crystal & symmetry & system & theory & remark & result & observed \\
\hline
HfTiB2 & P21/m & -1% biaxial strain in the (001) plane & AM05 & - & density of states within about 0.2 eV of the Fermi level 0.500 states/eV per atom & - \\
HfZr3Se8 & No. 115 & - & GGA-PBEsol & - & calculated smallest direct gap 0.257 eV & - \\
NbYBe2Si2 & No. 164 & - & GGA-PBEsol & - & density of states within about 0.2 eV of the Fermi level 0.205 states/eV per atom & - \\
Nb2Ta3C5 & No. 12 & (010) biaxial strain, ε = -2.4% & PET-OMat-S (machine-learned potential) & - & volume 11.0 Å³/atom & - \\
Ta2ZrHfO8 & No. 6 & -3% [100] uniaxial strain & PET-MAD-S 1.6 (machine-learned potential) & - & energy relative to the unstrained cell 3.816 meV/atom; uniaxial stress, positive in tension -4.072 GPa & - \\
Ga8PAs7 & Pm & - & MS2 & - & mean electron effective mass 0.05 m_e & - \\
Al5GaN3P3 & No. 8 & (001) biaxial strain, ε = +0.5% & GGA-PBEsol & - & calculated band gap 0.36 eV & - \\
WVZr & No. 74 & (001) biaxial strain, ε = -1.5% & GGA-PBE & - & lattice constant a 5.223 Å; lattice constant b 5.245 Å; lattice constant c 7.625 Å; density 10.37 g/cm³; mean distance to the nearest neighbour 2.769 Å; shortest distance from V to its first shell of neighbours 2.622 Å & - \\
AgCuCo2 & No. 156 & - & EAM (force field) & - & bulk modulus 137 GPa & - \\
wurtzite InN & - & - & GGA-PBEsol & doubtful & shear modulus (Hill average) 52.36 GPa; Young's modulus (Hill average) 139.1 GPa; elastic constant C11 211.9 GPa; elastic constant C12 108.4 GPa; elastic constant C13 88.49 GPa; elastic constant C33 221.4 GPa & C12 104 GPa (298 K); InN (P63mc): C11 225 GPa (film, grazing-incidence inelastic x-ray scattering), C13 108 GPa (film, grazing-incidence inelastic x-ray scattering), C33 265 GPa (film, grazing-incidence inelastic x-ray scattering) \\
SnSi3CGe3 & Amm2 & - & PET-OMat-S (machine-learned potential) & - & lowest optical phonon at the zone centre (negative if imaginary) 44.79 cm⁻¹ & - \\
YBe2N2Cl & No. 187 & - & GGA-PBE & - & calculated smallest direct gap 1.673 eV & - \\
α-VNaO3 & No. 15 & - & GGA-PBEsol & doubtful & hole mass (harmonic mean over directions) 4.276 m_e & - \\
SnIn7Ag4 & No. 215 & - & PW91 & - & density of states within about 0.4 eV of the Fermi level 0.407 states/eV per atom & - \\
Fe3Mn & No. 123 & - & SevenNet-l3i5 (machine-learned potential) & doubtful: it relaxed to a cell whose proportions differ from the given one's by over 8% & volume 11.2 Å³/atom & - \\
ScLaGeI2 & - & nanosheet & GGA-PBE & - & formation energy -1.27 eV/atom & - \\
Ni3Co3Fe2 & No. 115 & +4.5% shear, axes [110] and [001] & GGA-PBEsol & - & net magnetic moment 1.47 μB/atom & - \\
PdCo3Si8 & No. 12 & - & LDA & - & density of states within about 0.4 eV of the Fermi level 0.287 states/eV per atom & - \\
Sn2NbMn & No. 4 & - & PET-OMat-S (machine-learned potential) & - & lowest optical phonon at the zone centre (negative if imaginary) 59.10 cm⁻¹ & - \\
GeSiO4 & No. 65 & -0.8% [100] uniaxial strain & revPBE+D3(BJ) & - & mean electron effective mass 0.35 m_e & - \\
Pb2SeTe & No. 156 & - & PBE0 & - & calculated band gap 1.81 eV & PbSe0.5Te0.5 (alloy, Fm-3m): band gap 0.3 eV (300 K, optical gap) \\
NbMnLiO4 & No. 74 & - & LDA & not the ground state & density 4.824 g/cm³; mean distance to the nearest neighbour 1.950 Å; lattice constant a 5.698 Å; lattice constant b 6.029 Å; lattice constant c 8.769 Å; mean distance from the Mn site to its 6 nearest neighbours 2.054 Å & - \\
InScN2 & No. 166 & +0.75% [0001] uniaxial strain & GGA-PBE & - & mean transverse strain -0.140 % & - \\
L12-ordered AgCu3 & - & (001) biaxial strain, ε = +2% & rVV10 & doubtful & density of states within about 0.2 eV of the Fermi level 0.275 states/eV per atom & - \\
6H-SiC & No. 186 & (11-20) biaxial strain, ε = -1.2% & GFN1-xTB (tight binding) & - & calculated band gap 2.19 eV & unstrained SiC (6H, P63mc): band gap 3.0 eV (UV-Vis-NIR transmission) \\
ZrS2 & No. 29 & +1.5% strain along [100], no Poisson relaxation & HSE06@PBE & - & calculated smallest direct gap 2.255 eV & - \\
Ir4HfSc & No. 216 & - & GGA-PBEsol & - & density 16.81 g/cm³; mean distance to the nearest neighbour 2.733 Å; lattice constant a 7.319 Å; mean distance from the Ir site to its 6 nearest neighbours 2.588 Å & - \\
NbHfSi2 & No. 59 & - & MACE-MPA-0 (machine-learned potential) & - & volume 16.6 Å³/atom & - \\
stishovite (SiO2) & P42/mnm & - & TPSS & doubtful: it includes the strain energy of another functional's geometry & energy relative to the C2/c structure 124.0 meV/atom & - \\
Fe2SeTe & - & nanosheet & GGA-PBEsol & doubtful & work function 4.72 eV & - \\
TiHf4C2N3 & No. 160 & -0.75% [0001] uniaxial strain & GGA-PBEsol & - & density of states within about 0.2 eV of the Fermi level 0.247 states/eV per atom; energy relative to the unstrained cell 0.844 meV/atom; uniaxial stress, positive in tension -3.202 GPa & - \\
NbTaNa2O6 & No. 123 & (001) biaxial strain, ε = -4.5% & GGA-PBEsol & doubtful & mean electron effective mass 0.36 m_e & - \\